Computed values

compound, symmetry, system, method, result, experiment
CdZnGe2O6, No. 146, -, DFT-PBE, elastic modulus C33 69.52 GPa; elastic modulus C44 21.77 GPa; highest zone-center phonon frequency of the computed cell 653.1 cm^-1; Poisson's ratio (Voigt–Reuss–Hill average) 0.294; longitudinal wave speed c_L in a polycrystal 4.988 km/s; transverse elastic wave velocity in the polycrystal 2.695 km/s, -
(11-20) Cs2HF surface, No. 166, 4.4 Å film, DFT-PBE, calculated VBM–CBM gap 2.4 eV, -
C54 titanium digermanide, -, -, MACE-MPA-0 (machine-learned potential), V/N 16 Å³/atom, volume 15.97 Å³/atom (diffraction)
In2Ga2Sb3P, No. 42, -, DFT-PBEsol, P–neighbour distance averaged over the 4 closest atoms 2.484 Å, -